Calculated properties

According to HSE06+D3(BJ), W3TaS2Se4Te2 in P3m1 has a calculated VBM–CBM gap of 0.0 eV. At the DFT (PBEsol) level, zirconium nitride in P6_3/mmc shows a volume of 12 Å³ per atom. In the lab, ZrN (Fm-3m) shows a volume of 11.99 Å³/atom (diffraction). According to DFT (PBEsol), ordered CaAu5Al0.5Ga0.5 in P-4m2 has a density of states within about 0.4 eV of the Fermi energy of 0.355 states/eV per atom. According to DFT (PBEsol), HfTaFe4 in P-3m1 (remark: doubtful) has a volume of 13 Å³ per atom. At the DFT (PBEsol) level, LaScRh2Te2 in P-4m2 shows a hole effective mass mh* harmonically averaged over directions of 0.198 m_e. According to DFT (r2SCAN), SnWS4 in P-4m2 has a volume of 21 Å³ per atom. According to hybrid DFT (HSE06), VPd3 in P63/mmc has a density of states within about 0.2 eV of the Fermi energy of 0.492 states/eV per atom and a largest local spin magnetic moment μ_spin of 2.216 Bohr magnetons. According to BEEF-vdW, Hf3S5Te in P3m1 (under biaxial strain of +2.4% in the (0001) plane) has a volume of 26 Å³ per atom. According to MS-B86bl, TaCoNi2 in I4/mmm (remark: doubtful: it includes the strain energy of another functional's geometry) has a ΔHf of -0.3 eV atom⁻¹. According to MACE-MPA-0 (machine-learned potential), YSn3 in Pm-3m (cell parameters taken from USn3) has an incompressibility of 80 GPa. According to DFT (PBEsol), Ga4SnSe8 in R3m has a volume of 23 Å³ per atom. At the hybrid DFT (HSE06) level, L10 CoPt in P4/mmm shows a net magnetic moment μ of 1.2 Bohr magnetons per atom. Experimentally, it has a net moment of 1.2 μB/atom. At the PET-OMat-S (machine-learned potential) level, Mg2Be3SSe4 in R3m shows an isotropic shear modulus μ (Hill approximation) of 23.73 GPa, a Young's modulus (Voigt–Reuss–Hill average) of 62.74 GPa, a C11 of 98.31 GPa, a C12 of 35.75 GPa, a C13 of 30.97 GPa and a C33 of 141.9 GPa. According to DFT (r2SCAN), Nb4P5 in I4/m (+0.5% biaxial strain in the (001) plane) has a density of states within about 0.2 eV of the Fermi energy of 0.509 states/eV per atom. According to optB88-vdW, WGaP in C2 (under biaxial strain of +1.5% in the (001) plane) has a density of states within about 0.2 eV of the Fermi energy of 0.303 states/eV per atom. According to DFT (PBEsol), RuCo3Ni3 in R3m (under biaxial strain of +2.25% in the (0001) plane) has a volume of 11 Å³ per atom.